Simulation summary

compound	space group	system	observed	theory	remark	result
GeHfO4	P21/m, #11	-	-	LAK	doubtful: it includes the strain energy of another functional's geometry	heat of formation -2.76 eV/atom
HfZrTi2O8	C222	+1.5% uniaxial strain along [010]	-	r2SCAN	-	longest Hf–X distance (X = first-shell neighbor) 2.161 angstrom; mean strain normal to the load axis -0.465 %
RbHg2AsSe	I-4m2	-	-	r2SCAN	-	heat of formation -0.39 eV/atom
InSb (indium(III) antimonide)	Immm, #71	(100) in-plane biaxial strain of -1%	-	PBE	-	DOS within ~0.2 eV of EF 0.418 states/eV per atom; Fermi velocity averaged over the Fermi surface 11.80 10⁵ m/s; strain energy per atom 2.017 meV per atom; direction-averaged in-plane stress σip (positive for tension) -0.979 GPa
HgZnSe2	P3m1, #156	-	-	MACE-MPA-0 (machine-learned potential)	-	lowest optical phonon frequency at Γ (imaginary shown as negative) 32.06 cm⁻¹
AlTiGeN	P-6m2, #187	pressurized to 1.5 GPa	-	r2SCAN	doubtful	DOS within ~0.2 eV of EF 0.294 states/eV per atom
AlIn	P4/mmm, #123	ε_[001] = +4.5%, uniaxial	-	LDA	without LO-TO splitting	top zone-centre optical mode 205 cm⁻¹
hP12-tungsten diboride	-	pressurized to 8 GPa	-	optB88-vdW	-	DOS within ~0.4 eV of EF 0.264 states/eV per atom
ZrTi3Si4	Cmc21, #36	(100) in-plane biaxial strain of +1.5%	-	r2SCAN	-	lattice parameter a 7.274 angstrom; lattice parameter b 10.32 angstrom; cell length c 6.754 angstrom; ρ_calc 4.548 g cm⁻³; mean nearest-neighbor separation 2.506 angstrom; distance from zirconium to the closest atom in its first coordination shell 2.657 angstrom
CoAgSi2	Pmc21, #26	(100) in-plane biaxial strain of -2%	-	LDA	-	DOS within ~0.2 eV of EF 0.353 states/eV per atom
GeSi4C5	R3m	-	-	PBE	-	reciprocal of the direction-averaged inverse hole effective mass 0.581 mₑ
In4Al3P3As4	R3m, #160	(0001) in-plane biaxial strain of -0.5%	-	PBE	doubtful: the gap is so narrow that the bands may be inverted	me* 0.04 mₑ
Nb2CO2	-	sheet, +1% biaxial strain in its plane	-	r2SCAN	-	E_vac − EF 5.66 eV
SnMgSe2	R-3m	-	-	r2SCAN	-	calculated smallest direct gap 0.787 eV
beta-MnNi	-	-	volume = 13.23 Å³/atom (diffraction)	PBEsol	-	average volume per atom 11.8 Å^3/atom
Li4AlGa3O8	P1, #1	(001) in-plane biaxial strain of -2.4%	-	r2SCAN	-	average volume per atom 10.3 Å^3/atom
Sr2ZrRuO6	C2/m, #12	-	-	SevenNet-0 (machine-learned potential)	-	average volume per atom 13.5 Å^3/atom
In3GaTe2Se2	-	sheet, +2% uniaxial strain in its plane, at right angles to a shortest lattice vector, other dimensions held	-	PBEsol	-	calculated smallest direct gap 1.230 eV
RbLi4La	P6/mmm	-2% uniaxial strain along [0001]	-	PBEsol	-	mean strain normal to the load axis 0.365 %
4H-silicon carbide	-	pressurized to 9 GPa	SiC (4H, P63mc) at ambient pressure: band gap = 3.23 eV (300 K)	HSE06+D3(BJ)	-	calculated energy gap 3.19 eV
Na2TiO3	C2/c, #15	ε_[001] = +1%, uniaxial	-	PBEsol	-	me* 2.65 mₑ
NiCoAl2	P4/mmm, #123	-	-	SCAN	doubtful: it includes the strain energy of another functional's geometry	heat of formation -0.72 eV/atom
Ga2InBAs4	Pm	+1.2% biaxial strain in the (001) plane	-	SevenNet-l3i5 (machine-learned potential)	-	strain energy per atom 1.803 meV per atom; direction-averaged in-plane stress σip (positive for tension) 1.067 GPa
Ga6AsN5	P31m, #157	(0001) in-plane biaxial strain of +0.8%	-	PBE	-	ε⊥ (normal to the (0001) plane) -0.359 %
ScInN2	R-3m, #166	-	-	PBEsol	-	average volume per atom 12.0 Å^3/atom
CoAl2	I4/mmm, #139	-	-	PBEsol	-	DOS within ~0.2 eV of EF 0.490 states/eV per atom; Fermi velocity averaged over the Fermi surface 3.228 10⁵ m/s
HfWO5	Pmn21	-1.5% uniaxial strain along [100]	-	HSE06@PBE	-	calculated smallest direct gap 2.569 eV
hafnium nickel tin half-Heusler	-	-	-	PBE	-	me* 0.51 mₑ
WRu3	Pmmm	-	-	PBEsol	-	DOS within ~0.2 eV of EF 0.947 states/eV per atom; Fermi velocity averaged over the Fermi surface 4.170 10⁵ m/s; Voigt–Reuss–Hill shear modulus 168.9 GPa; aggregate Young's modulus Y (VRH) 434.3 GPa; Voigt-Reuss-Hill Poisson ratio ν_VRH 0.285; longitudinal sound speed in the polycrystalline material 6.235 km/s
Pb3ZnSeTe3	R3m	-	-	PET-MAD-S 1.6 (machine-learned potential)	-	heat of formation -0.42 eV/atom
TaNbC2	P-6, #174	pressurized to 8 GPa	-	SCAN	-	DOS within ~0.4 eV of EF 0.500 states/eV per atom
Ir3Si	Pm-3m, #221	in the unit cell of Ni3Si	-	PBE	-	mean nearest-neighbor separation 2.480 angstrom; avg. NN distance at the Ir site (12 neighbors) 2.480 angstrom